DFT results

We ran DFT (PBE) on La2Pd2O5 (P4_2/m) and found that its volume is 14 Å^3/atom. As measured, it has a volume of 14.05 Å³/atom (diffraction).